Calculated properties

r2SCAN run on TlVF6 (R-3) finished: cell volume per atom = 15.9 Å^3/atom
PBE run on Sc2Ti5B6N4 (No. 166) finished: cell volume per atom = 9.4 Å^3/atom
r2SCAN+rVV10 run on LiNbO3-type MgTiO3 (No. 161) finished: cell volume per atom = 10.1 Å^3/atom [experiment: MgTiO3 (R-3): volume 10.25 Å³/atom (diffraction)]
r2SCAN run on P2Se3 (I213) finished: cell volume per atom = 43.6 Å^3/atom
r2SCAN run on YbBi2Te4 (No. 141) finished: cell volume per atom = 34.8 Å^3/atom
r2SCAN+U+rVV10 run on CsMnBr3 (No. 194) finished: cell volume per atom = 32.1 Å^3/atom [experiment: volume 32.76 Å³/atom (diffraction)]
r2SCAN+rVV10 run on BaMgTe2 (P21/c) finished: cell volume per atom = 36.8 Å^3/atom
r2SCAN+U run on LiSn2VO6 (No. 148) finished: cell volume per atom = 11.2 Å^3/atom
r2SCAN+rVV10 run on LiNbO3-type ZnSnO3 (No. 161) finished: cell volume per atom = 11.2 Å^3/atom
r2SCAN run on U4C2N (No. 166) finished: cell volume per atom = 16.0 Å^3/atom
r2SCAN+U+rVV10 run on Rb3CrCl5 (No. 15) finished: cell volume per atom = 28.9 Å^3/atom
r2SCAN run on L12 NbRh3 finished: cell volume per atom = 14.5 Å^3/atom [experiment: volume 14.43 Å³/atom (diffraction)]
r2SCAN run on LiBaAlSb2 (No. 156) finished: cell volume per atom = 30.2 Å^3/atom
r2SCAN run on BiAlTeO6 (No. 149) finished: cell volume per atom = 12.4 Å^3/atom
r2SCAN run on Cu3SbSe3 (No. 148) finished: cell volume per atom = 21.4 Å^3/atom [experiment: Cu3SbSe3 (Pnma): volume 20.70 Å³/atom (diffraction)]
r2SCAN+rVV10 run on Rb2Te7 (No. 148) finished: cell volume per atom = 39.5 Å^3/atom